Relaxed structures from a DFT study of Re on Zr's site in ZrO2 (Pca21)

They can include metastable forms and reference structures, such as a clean host or a free molecule. Learned potentials proposed many of the starting structures, and made any amorphous part.

A periodic cell (O64ReZr31, charge -5), relaxed in r2SCAN with forces of up to 0.24 eV/Å left:
96
Lattice="10.5722 0 0 5.2861 -10.1442 0 5.2861 0 -10.1948" pbc="T T T"
Zr 13.386 -6.257 -10.178
Zr 18.667 -6.222 -10.174
O 14.645 -9.97 -8.979
O 19.84 -10.016 -8.973
O 11.934 -0.236 -8.99
O 11.954 -5.307 -8.894
O 17.25 -5.275 -8.887
O 14.625 -4.888 -8.923
O 9.309 -4.835 -8.907
O 6.759 -0.287 -8.86
O 16.534 -7.991 -8.418
O 5.968 -2.896 -8.358
O 11.271 -2.913 -8.388
O 13.916 -2.234 -8.379
O 8.582 -7.207 -8.304
O 13.886 -7.231 -8.305
O 8.643 -2.216 -8.328
Zr 18.372 -9.004 -7.793
O 11.192 -8.024 -7.768
Zr 12.978 -8.968 -7.701
Zr 15.69 -6.278 -7.664
Zr 13.03 -3.904 -7.651
Zr 10.391 -1.202 -7.707
Zr 5.135 -1.104 -7.742
Zr 10.322 -6.261 -7.569
Zr 7.74 -3.906 -7.61
O 14.442 -9.965 -6.464
O 11.836 -0.228 -6.465
O 9.172 -9.928 -6.437
O 14.422 -4.88 -6.403
O 6.521 -0.22 -6.36
O 6.442 -5.264 -6.337
O 11.769 -5.262 -6.337
O 9.085 -4.902 -6.326
O 17.835 -7.982 -6.032
O 15.138 -7.266 -5.883
O 7.23 -2.864 -5.82
O 12.517 -2.889 -5.824
O 4.582 -2.178 -5.845
O 9.89 -2.174 -5.835
O 12.62 -8.017 -5.604
O 9.822 -7.188 -5.603
Zr 16.082 -8.97 -5.243
Zr 10.775 -8.927 -5.15
Zr 13.403 -6.217 -5.095
Zr 5.429 -3.872 -5.067
Zr 10.711 -3.876 -5.061
Zr 13.417 -1.156 -5.135
Zr 8.096 -1.143 -5.136
Zr 7.943 -6.396 -4.94
O 9.424 -9.995 -3.938
O 14.642 -9.878 -3.936
O 14.578 -4.793 -3.874
O 11.973 -0.149 -3.921
O 6.255 -7.639 -3.804
O 11.976 -5.263 -3.815
O 6.763 -5.088 -3.829
O 9.363 -4.878 -3.797
O 6.75 -0.177 -3.834
O 11.308 -2.875 -3.275
O 5.992 -2.819 -3.255
O 3.334 -2.15 -3.272
O 8.652 -2.176 -3.328
O 11.257 -7.979 -3.2
O 13.894 -7.141 -3.242
O 8.602 -7.191 -3.076
Zr 13.122 -8.915 -2.579
Zr 10.405 -6.256 -2.55
Zr 7.797 -3.854 -2.559
Zr 13.07 -3.883 -2.573
Zr 5.12 -1.11 -2.593
Zr 10.404 -1.063 -2.557
Zr 7.511 -8.906 -2.435
Zr 5.137 -6.559 -2.38
O 14.301 -10.07 -1.343
O 9.181 -9.911 -1.322
O 6.554 -5.327 -1.272
O 11.806 -5.275 -1.271
O 3.887 -4.885 -1.292
O 9.176 -4.853 -1.267
O 1.386 -0.46 -1.309
O 6.499 -0.195 -1.307
Re 5.447 -8.891 -0.976
O 12.563 -7.973 -0.699
O 9.905 -7.209 -0.653
O 1.992 -2.974 -0.651
O 7.208 -2.937 -0.708
O 4.596 -2.202 -0.722
O 9.869 -2.205 -0.729
O 7.278 -8.033 -0.391
O 4.587 -7.125 -0.45
Zr 10.725 -8.977 -0.075
Zr 5.432 -3.953 -0.043
Zr 10.748 -3.878 -0.006
Zr 2.834 -1.177 -0.011
Zr 8.081 -1.215 -0.003

A periodic cell (O64ReZr31, charge -4, atomic moments summing to 0.9 μB), relaxed in r2SCAN with forces of up to 0.18 eV/Å left:
96
Lattice="10.5722 0 0 5.2861 -10.1442 0 5.2861 0 -10.1948" pbc="T T T"
Zr 13.391 -6.231 -10.172
Zr 18.668 -6.237 -10.191
Zr 8.118 -1.179 -10.185
O 14.647 -9.969 -8.969
O 19.844 -10.018 -8.962
O 11.938 -0.236 -8.991
O 11.959 -5.306 -8.885
O 17.26 -5.279 -8.889
O 9.318 -4.856 -8.909
O 14.63 -4.891 -8.914
O 6.771 -0.274 -8.846
O 16.542 -7.986 -8.424
O 8.611 -7.229 -8.351
O 5.977 -2.895 -8.36
O 11.272 -2.917 -8.368
O 13.921 -2.24 -8.389
O 13.885 -7.248 -8.331
O 8.651 -2.226 -8.325
Zr 18.374 -9.004 -7.793
O 11.205 -8.027 -7.758
Zr 12.99 -8.973 -7.671
Zr 15.691 -6.282 -7.663
Zr 10.396 -1.201 -7.698
Zr 5.136 -1.107 -7.741
Zr 10.333 -6.266 -7.557
Zr 7.747 -3.916 -7.613
Zr 13.037 -3.904 -7.639
O 14.446 -9.976 -6.45
O 11.835 -0.227 -6.459
O 9.171 -9.933 -6.431
O 14.421 -4.885 -6.381
O 6.518 -0.234 -6.353
O 6.444 -5.27 -6.329
O 11.777 -5.277 -6.323
O 9.091 -4.904 -6.328
O 17.831 -7.975 -6.038
O 15.125 -7.28 -5.895
O 7.227 -2.881 -5.808
O 12.513 -2.894 -5.818
O 4.575 -2.182 -5.848
O 9.885 -2.183 -5.822
O 12.614 -8.039 -5.578
O 9.814 -7.192 -5.612
Zr 16.079 -8.966 -5.234
Zr 10.748 -8.936 -5.164
Zr 13.405 -6.241 -5.082
Zr 5.429 -3.868 -5.073
Zr 10.717 -3.885 -5.059
Zr 8.096 -1.159 -5.138
Zr 13.409 -1.162 -5.139
Zr 7.943 -6.391 -4.946
O 9.389 -9.987 -3.921
O 14.624 -9.87 -3.921
O 11.963 -0.151 -3.915
O 6.257 -7.625 -3.807
O 11.995 -5.27 -3.798
O 6.744 -5.107 -3.795
O 9.357 -4.868 -3.789
O 14.627 -4.874 -3.839
O 6.711 -0.191 -3.842
O 11.301 -2.87 -3.268
O 5.986 -2.824 -3.256
O 3.341 -2.178 -3.288
O 8.641 -2.151 -3.308
O 11.239 -7.979 -3.208
O 13.938 -7.214 -3.224
O 8.614 -7.201 -3.097
Zr 13.038 -8.945 -2.623
Zr 13.057 -3.879 -2.553
Zr 5.103 -1.123 -2.588
Zr 10.405 -1.057 -2.572
Zr 7.556 -8.917 -2.461
Zr 5.16 -6.413 -2.459
Zr 10.398 -6.246 -2.543
Zr 7.792 -3.836 -2.547
O 14.325 -9.999 -1.334
O 9.174 -9.909 -1.314
O 6.544 -5.296 -1.256
O 11.799 -5.269 -1.261
O 3.889 -4.862 -1.282
O 9.169 -4.846 -1.26
O 1.387 -0.462 -1.283
O 6.503 -0.193 -1.317
Re 5.487 -8.894 -0.955
O 12.538 -7.967 -0.724
O 9.891 -7.208 -0.659
O 1.989 -2.969 -0.654
O 7.211 -2.917 -0.702
O 4.596 -2.188 -0.719
O 9.868 -2.188 -0.742
O 4.579 -7.144 -0.59
O 7.261 -7.985 -0.497
Zr 10.724 -8.97 -0.07
Zr 5.431 -3.924 -0.019
Zr 10.749 -3.864 0
Zr 8.098 -1.192 -0.009

A periodic cell (O64ReZr31, charge +2, atomic moments summing to 1 μB), relaxed in r2SCAN with forces of up to 0.47 eV/Å left:
96
Lattice="10.5722 0 0 5.2861 -10.1442 0 5.2861 0 -10.1948" pbc="T T T"
Zr 16.028 -8.967 -10.187
Zr 13.406 -6.228 -10.168
Zr 8.131 -1.238 -10.167
Re 10.848 -8.934 -10.126
Zr 18.578 -6.262 -10.133
O 20.057 -9.896 -9.039
O 6.738 -0.115 -8.95
O 14.692 -9.976 -8.908
O 11.995 -5.27 -8.893
O 17.271 -5.24 -8.903
O 9.349 -4.88 -8.911
O 14.632 -4.885 -8.915
O 12.064 -0.155 -8.899
O 11.269 -7.985 -8.482
O 16.576 -7.919 -8.39
O 13.925 -7.264 -8.362
O 6.02 -2.851 -8.394
O 11.297 -2.871 -8.414
O 8.65 -2.174 -8.357
O 13.939 -2.147 -8.378
O 8.633 -7.231 -8.333
Zr 5.137 -1.18 -7.663
Zr 13.125 -8.971 -7.62
Zr 18.334 -8.918 -7.621
Zr 15.693 -6.251 -7.621
Zr 10.394 -6.217 -7.622
Zr 7.771 -3.873 -7.633
Zr 13.052 -3.86 -7.641
Zr 10.456 -1.189 -7.629
O 9.152 -9.957 -6.414
O 14.45 -9.954 -6.361
O 6.503 -5.249 -6.363
O 11.781 -5.24 -6.353
O 9.155 -4.889 -6.369
O 14.42 -4.884 -6.365
O 6.524 -0.186 -6.393
O 11.791 -0.172 -6.334
O 12.481 -7.93 -5.882
O 7.207 -7.951 -5.81
O 9.855 -7.275 -5.841
O 15.142 -7.264 -5.806
O 7.218 -2.886 -5.823
O 12.494 -2.859 -5.844
O 4.577 -2.178 -5.848
O 9.864 -2.194 -5.831
Zr 10.736 -8.972 -5.114
Zr 16.015 -8.956 -5.067
Zr 8.094 -6.258 -5.103
Zr 13.363 -6.253 -5.097
Zr 5.439 -3.868 -5.109
Zr 10.735 -3.873 -5.072
Zr 8.092 -1.188 -5.107
Zr 13.375 -1.18 -5.105
O 9.343 -9.956 -3.83
O 14.632 -9.973 -3.832
O 6.693 -5.275 -3.82
O 12.006 -5.265 -3.802
O 9.351 -4.91 -3.818
O 14.639 -4.88 -3.826
O 6.7 -0.202 -3.83
O 11.999 -0.21 -3.755
O 11.282 -7.953 -3.307
O 8.623 -7.274 -3.263
O 13.953 -7.283 -3.263
O 5.999 -2.902 -3.272
O 11.289 -2.896 -3.253
O 3.357 -2.218 -3.304
O 8.649 -2.222 -3.297
O 6.007 -7.964 -3.232
Zr 7.784 -8.97 -2.561
Zr 13.044 -8.978 -2.56
Zr 5.139 -6.232 -2.638
Zr 7.771 -3.899 -2.557
Zr 5.113 -1.206 -2.565
Zr 10.412 -6.271 -2.547
Zr 13.056 -3.904 -2.538
Zr 10.364 -1.191 -2.538
O 9.096 -10.012 -1.267
O 14.367 -10.02 -1.319
O 3.864 -5.063 -1.259
O 9.141 -4.894 -1.264
O 6.457 -0.198 -1.264
O 6.495 -5.372 -1.25
O 11.766 -5.263 -1.248
O 1.108 -0.105 -1.167
O 4.554 -2.268 -0.76
O 12.514 -7.944 -0.739
O 9.814 -7.305 -0.743
O 1.931 -2.878 -0.741
O 7.214 -2.92 -0.739
O 9.848 -2.21 -0.736
O 7.192 -8.058 -0.594
O 4.593 -7.581 -0.565
Zr 5.458 -3.932 -0.008
Zr 10.72 -3.879 -0.011
Zr 8.078 -1.196 -0.03

A periodic cell (O128ReZr63, charge -5), relaxed in r2SCAN:
192
Lattice="0 10.1442 10.1948 0 10.1442 -10.1948 -10.5722 10.1442 0" pbc="T T T"
O -1.334 10.306 -8.904
O -3.906 15.042 -8.895
O -6.51 15.397 -8.914
O -9.091 19.996 -8.846
O -7.182 18.06 -8.34
O -2.021 13.122 -8.214
Zr -0.146 9.054 -7.732
Zr -2.775 11.311 -7.701
Zr -5.491 14.025 -7.62
Zr -8.108 16.391 -7.621
O -1.396 10.375 -6.374
O -4.097 15.037 -6.362
O -6.764 15.364 -6.343
O -9.334 20.075 -6.348
O -0.701 7.983 -5.815
O -3.33 12.326 -5.79
O -6.022 13.016 -5.779
O -8.624 17.42 -5.824
O -3.364 17.414 -5.822
O -5.985 18.109 -5.813
O -0.686 13.135 -5.649
O -8.518 22.409 -5.605
Zr -10.374 21.517 -5.157
Zr -2.444 8.972 -5.13
Zr -5.113 11.318 -5.127
Zr -2.498 14.044 -5.1
Zr -10.42 16.405 -5.08
Zr -5.162 16.384 -5.096
Zr -7.776 19.123 -5.125
Zr -7.895 13.907 -4.965
O -1.292 5.352 -3.892
O -6.445 10.269 -3.913
O -9.084 15.192 -3.855
O -3.833 9.969 -3.845
O -1.203 10.373 -3.848
O -3.857 15.055 -3.817
O -6.479 15.395 -3.804
O -1.223 15.439 -3.82
O -9.152 20.111 -3.832
O -3.862 20.105 -3.839
O -6.505 20.5 -3.842
O -9.148 25.18 -3.808
O -1.952 8 -3.257
O -4.587 12.323 -3.269
O -4.59 17.416 -3.273
O -9.868 17.45 -3.253
O -7.222 18.121 -3.275
O -1.936 18.118 -3.32
O -1.975 13.078 -3.224
O -9.893 22.47 -3.218
O -7.222 23.22 -3.222
O -7.209 13.063 -3.149
Zr -2.776 6.236 -2.589
Zr -5.453 8.996 -2.584
Zr -0.165 8.983 -2.583
Zr -2.797 11.334 -2.583
Zr -0.171 14.056 -2.572
Zr -8.075 16.403 -2.558
Zr -2.791 16.443 -2.568
Zr -5.437 19.136 -2.577
Zr -8.097 21.492 -2.594
Zr -5.448 14.028 -2.544
Zr -0.166 3.557 -2.362
Zr -8.34 11.387 -2.428
O -1.418 5.259 -1.296
O -4.034 9.943 -1.298
O -1.42 10.338 -1.298
O -6.645 10.384 -1.304
O -9.301 14.966 -1.281
O -4.051 15.033 -1.278
O -6.68 15.431 -1.265
O -1.425 15.42 -1.287
O -9.346 20.098 -1.306
O -4.113 20.128 -1.284
O -1.563 20.385 -1.296
O -6.729 20.483 -1.306
O -9.363 25.163 -1.27
Re -10.405 11.411 -0.95
O -3.338 7.247 -0.717
O -5.977 7.958 -0.749
O -0.696 7.953 -0.715
O -3.35 12.326 -0.737
O -0.712 13.039 -0.742
O -8.648 17.379 -0.715
O -3.366 17.404 -0.737
O -5.996 18.104 -0.739
O -0.708 18.094 -0.713
O -8.619 22.47 -0.728
O -3.317 22.489 -0.696
O -5.974 23.188 -0.74
O -8.577 27.475 -0.655
O -5.952 13.078 -0.647
O -0.705 3.031 -0.398
O -8.567 12.262 -0.394
Zr -10.422 16.336 -0.053
Zr -7.769 19.088 -0.051
Zr -10.414 21.476 -0.055
Zr -2.484 3.925 0.043
Zr -5.129 6.263 -0.01
Zr -7.737 8.989 0.008
Zr -2.477 8.951 -0.032
Zr -5.129 11.315 -0.042
Zr -7.758 14.026 0.031
Zr -2.483 14.045 -0.041
Zr -5.124 16.393 -0.026
Zr -2.49 19.107 0.034
Zr -5.124 21.488 -0.027
Zr -7.761 24.194 -0.028
Zr -10.393 26.582 0.006
O -1.215 10.334 1.23
O -1.218 15.388 1.245
O -9.167 20.07 1.213
O -6.518 20.457 1.218
O -1.266 5.332 1.275
O -3.852 9.971 1.253
O -6.481 10.324 1.256
O -9.184 15 1.293
O -3.867 15.026 1.264
O -6.511 15.422 1.287
O -3.923 20.085 1.255
O -9.137 25.148 1.285
O -9.881 22.465 1.746
O -4.571 7.282 1.809
O -1.96 7.979 1.827
O -4.598 12.327 1.84
O -1.952 13.026 1.768
O -9.878 17.381 1.809
O -4.583 17.406 1.809
O -7.233 18.097 1.803
O -1.925 18.064 1.821
O -4.596 22.469 1.835
O -7.198 23.147 1.752
O -9.885 27.533 1.845
O -7.241 13.075 1.933
O -9.932 12.26 2.394
Zr -8.09 21.45 2.44
Zr -2.818 6.264 2.548
Zr -0.173 8.944 2.493
Zr -5.455 8.971 2.54
Zr -8.158 11.317 2.51
Zr -2.803 11.347 2.524
Zr -0.156 14.03 2.517
Zr -8.111 16.397 2.542
Zr -2.802 16.396 2.529
Zr -5.457 19.11 2.515
Zr -0.196 3.873 2.578
Zr -5.455 14.03 2.551
O -9.338 20.084 3.746
O -1.44 5.285 3.832
O -4.064 9.968 3.808
O -6.704 10.345 3.799
O -1.428 10.31 3.755
O -9.349 15.036 3.847
O -4.069 15.049 3.817
O -6.707 15.427 3.824
O -1.431 15.405 3.774
O -4.042 20.093 3.793
O -6.708 20.481 3.76
O -9.415 25.165 3.838
O -8.626 22.488 4.133
O -0.701 7.961 4.343
O -0.772 12.989 4.255
O -5.99 18.107 4.341
O -3.352 12.346 4.36
O -5.951 13.079 4.426
O -8.625 17.42 4.36
O -3.345 17.412 4.363
Zr -10.371 21.473 4.989
Zr -2.475 8.982 5.076
Zr -5.107 11.344 5.085
Zr -7.759 14.05 5.106
Zr -2.458 14.077 5.072
Zr -10.4 16.439 5.12
Zr -5.127 16.422 5.088
Zr -7.761 19.145 5.085
O -1.243 10.407 6.276
O -9.176 20.145 6.289
O -3.89 15.033 6.356
O -6.512 15.429 6.372
O -9.604 22.802 6.39
O -4.574 12.338 6.929
O -1.962 13.114 6.89
O -9.837 17.432 6.917
O -4.568 17.42 6.904
O -7.215 18.104 6.903
Zr -2.736 11.373 7.646
Zr -5.434 14.05 7.623
Zr -0.178 9.099 7.673
Zr -8.112 16.443 7.654
O -4.061 15.042 8.917
O -6.694 15.409 8.915
O -9.174 19.846 8.9

A periodic cell (O128ReZr63, charge -4, atomic moments summing to 0.9 μB), relaxed in r2SCAN:
192
Lattice="0 10.1442 10.1948 0 10.1442 -10.1948 -10.5722 10.1442 0" pbc="T T T"
O -1.331 10.302 -8.902
O -3.894 15.035 -8.908
O -6.508 15.397 -8.915
O -9.08 20.01 -8.836
O -1.99 13.096 -8.278
O -7.183 18.055 -8.335
Zr -0.146 9.056 -7.732
Zr -2.775 11.309 -7.708
Zr -5.49 14.021 -7.627
Zr -8.109 16.387 -7.62
O -1.397 10.375 -6.375
O -4.099 15.036 -6.368
O -6.766 15.361 -6.345
O -9.34 20.074 -6.341
O -0.707 7.977 -5.828
O -3.334 12.333 -5.807
O -6.025 13.014 -5.791
O -8.631 17.409 -5.812
O -3.368 17.411 -5.829
O -5.992 18.106 -5.811
O -0.694 13.127 -5.663
O -8.527 22.412 -5.61
Zr -2.449 8.975 -5.136
Zr -5.117 11.322 -5.129
Zr -2.503 14.044 -5.096
Zr -10.425 16.412 -5.084
Zr -5.166 16.382 -5.101
Zr -7.784 19.121 -5.123
Zr -10.381 21.514 -5.148
Zr -7.894 13.91 -4.975
O -1.237 5.264 -3.852
O -6.467 10.285 -3.9
O -3.842 9.965 -3.844
O -1.212 10.366 -3.846
O -3.863 15.058 -3.818
O -9.108 15.168 -3.822
O -6.493 15.399 -3.805
O -1.226 15.444 -3.817
O -9.158 20.111 -3.827
O -3.882 20.1 -3.85
O -6.513 20.499 -3.842
O -9.149 25.188 -3.803
O -1.939 7.973 -3.282
O -4.582 12.331 -3.28
O -9.87 17.447 -3.257
O -4.593 17.416 -3.275
O -7.23 18.125 -3.273
O -1.942 18.134 -3.314
O -7.191 13.048 -3.181
O -1.975 13.078 -3.227
O -9.896 22.474 -3.22
O -7.225 23.22 -3.226
Zr -2.784 6.245 -2.579
Zr -5.457 8.994 -2.581
Zr -0.164 8.987 -2.581
Zr -2.803 11.337 -2.58
Zr -0.174 14.059 -2.566
Zr -8.078 16.413 -2.555
Zr -2.794 16.447 -2.564
Zr -5.453 19.126 -2.576
Zr -8.102 21.495 -2.591
Zr -0.144 3.708 -2.458
Zr -8.28 11.367 -2.461
Zr -5.446 14.033 -2.549
O -1.416 5.285 -1.286
O -4.043 9.95 -1.296
O -1.425 10.338 -1.299
O -6.653 10.386 -1.296
O -9.318 14.995 -1.272
O -4.054 15.041 -1.278
O -6.686 15.434 -1.267
O -1.428 15.428 -1.28
O -9.348 20.103 -1.303
O -4.105 20.125 -1.297
O -6.728 20.486 -1.304
O -1.542 20.452 -1.294
O -9.37 25.169 -1.265
Re -10.37 11.399 -0.945
O -3.341 7.255 -0.73
O -5.978 7.958 -0.748
O -0.697 7.966 -0.716
O -3.354 12.332 -0.737
O -0.717 13.042 -0.741
O -5.96 13.078 -0.661
O -8.646 17.389 -0.713
O -3.366 17.416 -0.736
O -5.999 18.107 -0.739
O -0.71 18.113 -0.728
O -8.625 22.474 -0.73
O -3.346 22.493 -0.73
O -5.984 23.188 -0.744
O -8.582 27.474 -0.654
O -0.726 2.997 -0.579
O -8.593 12.318 -0.526
Zr -10.418 21.481 -0.053
Zr -2.482 3.908 0.021
Zr -5.13 6.26 -0.01
Zr -7.736 8.979 0.02
Zr -2.483 8.959 -0.029
Zr -5.13 11.322 -0.035
Zr -2.484 14.048 -0.036
Zr -7.751 14.053 0.024
Zr -10.426 16.365 -0.033
Zr -5.118 16.403 -0.022
Zr -7.771 19.098 -0.045
Zr -2.475 19.124 0.024
Zr -5.129 21.491 -0.027
Zr -7.768 24.195 -0.026
Zr -10.401 26.591 0.008
O -1.219 10.336 1.234
O -9.171 20.074 1.218
O -3.922 20.085 1.247
O -6.519 20.459 1.223
O -1.254 5.307 1.27
O -3.852 9.971 1.256
O -6.478 10.321 1.26
O -9.178 15.001 1.295
O -3.867 15.03 1.265
O -6.514 15.424 1.282
O -1.217 15.391 1.257
O -9.14 25.153 1.29
O -9.882 22.469 1.747
O -4.568 7.277 1.803
O -1.954 7.969 1.821
O -4.596 12.329 1.842
O -1.954 13.028 1.774
O -9.878 17.385 1.818
O -4.585 17.403 1.816
O -7.234 18.099 1.806
O -1.925 18.061 1.806
O -4.589 22.471 1.822
O -7.2 23.146 1.751
O -9.882 27.54 1.842
O -7.24 13.057 1.886
O -9.916 12.275 2.362
Zr -8.091 21.452 2.444
Zr -2.815 6.255 2.54
Zr -5.453 8.962 2.539
Zr -0.175 8.951 2.497
Zr -8.153 11.318 2.527
Zr -2.802 11.345 2.523
Zr -5.458 14.033 2.543
Zr -0.158 14.029 2.518
Zr -8.109 16.401 2.546
Zr -2.8 16.398 2.532
Zr -5.457 19.111 2.517
Zr -0.191 3.877 2.587
O -1.444 5.281 3.832
O -4.069 9.963 3.806
O -6.706 10.338 3.803
O -1.43 10.307 3.759
O -4.07 15.035 3.82
O -6.71 15.422 3.821
O -1.439 15.405 3.798
O -9.341 20.087 3.753
O -4.044 20.095 3.791
O -6.709 20.479 3.765
O -9.419 25.167 3.848
O -9.349 15.037 3.852
O -8.629 22.489 4.136
O -0.705 7.961 4.348
O -0.775 12.986 4.256
O -5.992 18.105 4.345
O -3.357 12.332 4.37
O -5.967 13.068 4.401
O -8.629 17.42 4.362
O -3.346 17.41 4.364
Zr -10.375 21.479 4.994
Zr -2.477 8.969 5.064
Zr -5.133 11.336 5.062
Zr -7.763 14.052 5.11
Zr -2.462 14.051 5.075
Zr -10.401 16.437 5.122
Zr -5.123 16.419 5.084
Zr -7.762 19.14 5.081
O -1.255 10.414 6.284
O -9.185 20.146 6.29
O -3.867 15.028 6.361
O -6.504 15.426 6.369
O -9.598 22.81 6.394
O -4.588 12.339 6.91
O -1.93 13.043 6.904
O -9.841 17.444 6.916
O -4.572 17.416 6.906
O -7.217 18.107 6.903
Zr -2.817 11.338 7.599
Zr -5.442 14.054 7.63
Zr -0.176 9.101 7.654
Zr -8.114 16.447 7.659
O -4.062 15.043 8.915
O -6.698 15.41 8.913
O -9.173 19.844 8.919

A periodic cell (O64ReZr31, charge -4, atomic moments summing to 1 μB), relaxed in r2SCAN with forces of up to 0.24 eV/Å left:
96
Lattice="10.5722 0 0 5.2861 -10.1442 0 5.2861 0 -10.1948" pbc="T T T"
Zr 13.16 -6.473 -10.018
Re 11.146 -8.293 -9.683
O 14.593 -9.924 -8.993
O 19.793 -9.917 -8.973
O 9.312 -4.835 -8.962
O 11.917 -0.189 -9.001
O 6.657 -0.072 -8.987
O 17.257 -5.239 -8.93
O 11.962 -5.147 -8.878
O 14.626 -4.859 -8.902
O 16.502 -7.963 -8.378
O 5.987 -2.825 -8.389
O 11.272 -2.846 -8.382
O 13.919 -2.164 -8.383
O 8.597 -2.146 -8.381
O 8.545 -7.18 -8.302
O 13.872 -7.142 -8.115
Zr 5.108 -1.065 -7.767
Zr 18.329 -8.974 -7.749
Zr 10.433 -6.335 -7.686
Zr 15.704 -6.218 -7.655
Zr 7.761 -3.869 -7.686
Zr 13.074 -3.868 -7.665
Zr 10.381 -1.162 -7.732
Zr 13.035 -8.945 -7.619
O 11.02 -8.329 -7.576
O 11.83 -0.218 -6.48
O 9.154 -9.953 -6.422
O 14.492 -9.974 -6.434
O 6.507 -5.252 -6.375
O 11.835 -5.313 -6.361
O 9.154 -4.866 -6.407
O 14.459 -4.841 -6.356
O 6.581 -0.315 -6.389
O 7.254 -7.978 -5.869
O 4.591 -2.183 -5.86
O 9.885 -2.204 -5.864
O 15.193 -7.218 -5.797
O 7.25 -2.93 -5.805
O 12.509 -2.91 -5.822
O 9.886 -7.163 -5.67
O 12.636 -8.051 -5.592
Zr 16.031 -8.979 -5.213
Zr 10.762 -8.939 -5.213
Zr 13.398 -1.193 -5.176
Zr 8.092 -6.257 -5.122
Zr 13.417 -6.24 -5.082
Zr 5.451 -3.867 -5.099
Zr 10.73 -3.921 -5.122
Zr 8.114 -1.202 -5.136
O 11.952 -0.207 -3.967
O 9.354 -9.969 -3.916
O 14.629 -9.943 -3.911
O 6.692 -0.205 -3.866
O 6.733 -5.253 -3.806
O 12 -5.262 -3.82
O 9.352 -4.895 -3.845
O 14.668 -4.907 -3.821
O 5.953 -7.962 -3.449
O 8.606 -7.262 -3.296
O 5.968 -2.872 -3.28
O 11.25 -2.897 -3.276
O 3.333 -2.197 -3.325
O 8.624 -2.223 -3.326
O 11.219 -7.982 -3.226
O 13.916 -7.222 -3.185
Zr 7.694 -9.01 -2.667
Zr 13.032 -8.965 -2.613
Zr 13.029 -3.883 -2.556
Zr 5.108 -1.156 -2.607
Zr 10.391 -1.14 -2.552
Zr 5.179 -6.321 -2.521
Zr 10.33 -6.275 -2.534
Zr 7.779 -3.899 -2.521
O 1.377 -0.385 -1.464
O 14.295 -10.086 -1.447
O 9.148 -9.903 -1.345
O 11.78 -5.302 -1.279
O 6.466 -5.205 -1.253
O 3.845 -4.853 -1.304
O 9.17 -4.834 -1.302
O 6.449 -0.167 -1.329
O 7.073 -7.883 -1.123
O 4.541 -2.15 -0.755
O 12.506 -7.965 -0.706
O 9.767 -7.258 -0.67
O 4.61 -7.16 -0.67
O 1.942 -2.941 -0.7
O 7.196 -2.838 -0.746
O 9.87 -2.181 -0.722
Zr 10.7 -8.952 -0.073
Zr 2.74 -1.117 -0.086
Zr 8.097 -1.119 -0.056
Zr 13.398 -6.242 -0.027
Zr 5.42 -3.858 -0.022
Zr 10.696 -3.911 -0.029

A periodic cell (O64ReZr31, charge -4, net moment 1 μB), relaxed in HSE06 with forces of up to 0.11 eV/Å left:
96
Lattice="10.5722 0 0 5.2861 -10.1442 0 5.2861 0 -10.1948" pbc="T T T"
Zr 13.388 -6.234 -10.17
Zr 18.668 -6.245 -10.181
Zr 16.036 -3.859 -10.186
Zr 8.114 -1.178 -10.175
Zr 13.394 -1.192 -10.188
O 14.661 -9.989 -8.966
O 11.948 -0.223 -8.984
O 19.838 -10.043 -8.937
O 11.977 -5.285 -8.886
O 17.273 -5.266 -8.887
O 9.333 -4.874 -8.909
O 14.643 -4.908 -8.915
O 6.788 -0.274 -8.822
O 16.552 -7.972 -8.437
O 13.897 -7.267 -8.356
O 8.62 -7.246 -8.363
O 5.984 -2.884 -8.373
O 11.279 -2.902 -8.382
O 13.927 -2.262 -8.4
O 8.662 -2.243 -8.338
Zr 18.374 -9.004 -7.779
O 11.23 -7.996 -7.775
Zr 12.981 -8.968 -7.658
Zr 15.688 -6.286 -7.659
Zr 10.393 -1.205 -7.686
Zr 5.135 -1.111 -7.729
Zr 7.747 -3.913 -7.604
Zr 13.033 -3.901 -7.631
Zr 10.327 -6.273 -7.545
O 11.818 -0.211 -6.452
O 14.432 -9.991 -6.445
O 9.159 -9.948 -6.42
O 14.399 -4.904 -6.383
O 6.423 -5.252 -6.335
O 11.758 -5.26 -6.318
O 9.075 -4.918 -6.328
O 6.505 -0.217 -6.34
O 17.818 -7.964 -6.042
O 15.119 -7.292 -5.908
O 4.567 -2.199 -5.858
O 7.218 -2.864 -5.825
O 12.507 -2.878 -5.831
O 9.874 -2.198 -5.831
O 12.603 -8.022 -5.588
O 9.802 -7.212 -5.63
Zr 16.08 -8.958 -5.216
Zr 10.752 -8.934 -5.148
Zr 13.406 -6.244 -5.073
Zr 5.435 -3.866 -5.065
Zr 8.097 -1.161 -5.127
Zr 13.417 -1.167 -5.126
Zr 10.722 -3.876 -5.045
Zr 7.947 -6.396 -4.94
O 9.419 -10.016 -3.92
O 14.635 -9.888 -3.921
O 11.978 -0.137 -3.913
O 6.264 -7.609 -3.809
O 12.013 -5.256 -3.793
O 6.772 -5.087 -3.808
O 9.38 -4.878 -3.784
O 14.644 -4.888 -3.841
O 6.73 -0.176 -3.832
O 11.314 -2.856 -3.279
O 5.997 -2.812 -3.27
O 3.352 -2.194 -3.298
O 8.654 -2.164 -3.317
O 11.253 -7.965 -3.219
O 13.949 -7.233 -3.242
O 8.628 -7.216 -3.122
Zr 13.038 -8.942 -2.609
Zr 5.106 -1.131 -2.575
Zr 10.411 -1.047 -2.555
Zr 7.549 -8.915 -2.452
Zr 10.395 -6.252 -2.532
Zr 13.055 -3.874 -2.542
Zr 7.794 -3.831 -2.542
Zr 5.15 -6.423 -2.447
O 14.324 -10.004 -1.33
O 9.167 -9.922 -1.307
O 6.526 -5.277 -1.259
O 11.785 -5.257 -1.257
O 3.874 -4.875 -1.278
O 9.155 -4.858 -1.258
O 1.385 -0.442 -1.272
O 6.493 -0.178 -1.312
Re 5.479 -8.892 -0.964
O 12.522 -7.953 -0.737
O 9.877 -7.224 -0.675
O 1.976 -2.956 -0.667
O 7.203 -2.897 -0.716
O 4.583 -2.201 -0.728
O 9.861 -2.199 -0.747
O 4.549 -7.161 -0.621
O 7.232 -7.949 -0.541
Zr 10.723 -8.967 -0.059
Zr 5.434 -3.919 -0.013
